pyrochlore Mn2O7Sb2 was studied in r2SCAN+rVV10 (remark: not the ground state), where its computed VBM–CBM gap equals 0.6 eV.
15R-CSi ((0001) plane strained biaxially by +1.5%) was studied in PBEsol, where its me* equals 0.34 m₀. In the lab, unstrained CSi (15R, R3m) shows an electron mass of 1 m_e.
Within r2SCAN+rVV10, wurtzite InAs [P63mc] is found to have a formation energy of -0.4 eV/atom. In experiments on InAs (F-43m), the formation enthalpy is -0.304 eV/atom (298 K).
Within PBEsol, CdO2Zn [P1] (Cm ordering, 58% unlike pairs) is found to have a mean atomic volume of 14 Å³ per atom.
Ba3SnNb2O9 [P-3m1] (+2.25% shear strain between [11-20] and [1-100]) was studied in PBEsol, where its average nearest-neighbor distance ⟨dNN⟩ equals 2.165 Å, its shortest O nearest-neighbour distance equals 1.900 Å and its first-shell O bond distance (max.) equals 2.131 Å.
InSe [P63/mmc] was studied in PBE, where its formation energy equals -0.4 eV/atom. In the lab, InSe (phase not stated) shows a formation enthalpy of -28 kcal/mol, or -0.607 eV/atom (298 K).
Within PBEsol, As2CoFe [Pmn21] ((001) plane strained biaxially by +1.2%) is found to have a unit-cell parameter a of 3.440 Å, a cell length b of 5.259 Å, a unit-cell parameter c of 5.743 Å, a crystal density of 8.460 g/cm3, an average nearest-neighbor distance ⟨dNN⟩ of 2.293 Å and a shortest Fe nearest-neighbour distance of 2.297 Å.
Mg3ZnO4 [P4/mmm] (-4.5% uniaxial strain along [001]) was studied in LDA, where its computed smallest valence-to-conduction band gap at the same k-point equals 4.134 eV.
HfN3TiZr [P3m1] (+2% axial strain in the [0001] direction) was studied in PBEsol, where its D(E) averaged from about 0.2 eV below to about 0.2 eV above EF equals 0.342 states/eV per atom, its elastic strain energy equals 4.313 meV atom⁻¹ and its tension-positive uniaxial stress equals 6.638 GPa.
KOSeTi [Pmm2] was studied in PBEsol, where its mean atomic volume equals 23 Å³ per atom.
Within LAK, GeSb2Se4 [R3m] is found to have a harmonic average of the effective mass of holes over crystal directions of 0.487 m₀.
Within HSE06@PBE, alpha-Si3N4 [P31c] (-2.4% uniaxial strain along [0001]) is found to have a computed VBM–CBM gap of 5.8 eV. Measurements on unstrained Si3N4 (P31c) find an optical gap of 5.6 eV (powder, diffuse reflectance edge).
C54 Si2Ti [Fddd] ((001) plane strained biaxially by +0.75%) was studied in PBE, where its mean atomic volume equals 14 Å³ per atom. In the lab, unstrained Si2Ti (Fddd) shows a volume of 14.14 Å³/atom (diffraction).
PtS10Sn4 [P-3m1] was studied in rev-vdW-DF2, where its me* equals 0.49 m₀.
O8TaTi3 [Immm] was studied in PBEsol, where its magnetization M equals 0.0 μB/atom.
CdMg2O3 [Immm] was studied in PBE, where its crystal density equals 5.233 g/cm3, its average nearest-neighbor distance ⟨dNN⟩ equals 2.136 Å, its unit-cell parameter a equals 3.119 Å, its cell length b equals 4.487 Å, its unit-cell parameter c equals 9.479 Å and its mean bond length between the Cd site and its 6 nearest neighbours equals 2.314 Å.
Within optB86b-vdW, Ge2Pd3Pt2Sn3 [P3m1] (remark: doubtful: it includes the strain energy of another functional's geometry) is found to have a formation energy of -0.2 eV/atom.
KLaTi2O6 [Amm2] was studied in PBE (remark: doubtful), where its harmonic average of the effective mass of holes over crystal directions equals 1.361 m₀.
Hf2Ta3WC6 [C2] was studied in SevenNet-l3i5 (machine-learned potential) (remark: without LO-TO splitting), where its highest optical phonon frequency at Γ equals 659 cm^-1.
Within PBE, CdGe2MgO4 [P4mm] is found to have a computed smallest valence-to-conduction band gap at the same k-point of 1.082 eV.
Within WC, BFeNi [Fmmm] ((010) plane strained biaxially by -1%) is found to have a D(E) averaged from about 0.2 eV below to about 0.2 eV above EF of 0.822 states/eV per atom, a spin polarisation of the electronic states near the Fermi level of -11.09 % and a largest local magnetic moment (spin contribution) of 1.729 μB.
CoCuLa2Sb4 [P-4m2] ((001)-plane biaxial strain: +1.5%, cell clamped out of plane) was studied in WC (remark: doubtful), where its magnetization M equals 0.1 μB/atom.
cubic AlAs was studied in r2SCAN, where its harmonic average of the effective mass of holes over crystal directions equals 0.268 m₀.
Within r2SCAN, perovskite BaS3Zr [Pnma] ((100) plane strained biaxially by +3%) is found to have a computed VBM–CBM gap of 1.1 eV. When unstrained BaS3Zr (distorted perovskite, Pnma) is measured, the band gap is 1.7 eV (powder, photoluminescence and diffuse reflectance).
Pb3Si5C4 [P3m1] (on the lattice of Sn3Si5C4) was studied in PBEsol, where its computed VBM–CBM gap equals 0.0 eV.
Within PBEsol, TaW [Amm2] is found to have a D(E) averaged from about 0.2 eV below to about 0.2 eV above EF of 0.710 states/eV per atom.
Within PBEsol, Ge4Si3Sn [I-42m] ([001]–[110] shear strain: +2.4%) is found to have a lowest optical phonon frequency at Γ (imaginary shown as negative) of 75.33 cm^-1.
HfO6Sr2Ti [P4/mmm] was studied in PBEsol, where its unit-cell parameter a equals 5.640 Å, its unit-cell parameter c equals 4.019 Å, its crystal density equals 6.463 g/cm3, its average nearest-neighbor distance ⟨dNN⟩ equals 2.137 Å, its shortest Hf nearest-neighbour distance equals 2.009 Å and its first-shell Hf bond distance (max.) equals 2.047 Å.
Within PBEsol, an atomically thin sheet of SnTe4Zr is found to have a unit-cell parameter a of 3.912 Å, a cell length b of 7.136 Å, an average nearest-neighbor distance ⟨dNN⟩ of 2.892 Å, a geometric thickness (center to center of the outermost atoms) of 3.572 Å, a shortest Te nearest-neighbour distance of 2.883 Å and a first-shell Te bond distance (max.) of 3.016 Å.
Within PBEsol, Mg2MnSe3 [C2/m] is found to have a harmonic average of the effective mass of holes over crystal directions of 0.499 m₀ and a largest local magnetic moment (spin contribution) of 4.206 μB.
Within PBE, Y2AlGaO6 [R3] is found to have a me* of 0.42 m₀.
Within PBEsol, Fe2OSe [Cmmm] ((001)-plane biaxial strain: +2%, cell clamped out of plane) is found to have a D(E) averaged from about 0.4 eV below to about 0.4 eV above EF of 1.043 states/eV per atom, a largest local magnetic moment (spin contribution) of 2.681 μB and a half-trace of the in-plane stress tensor (compression negative) of 5.752 GPa.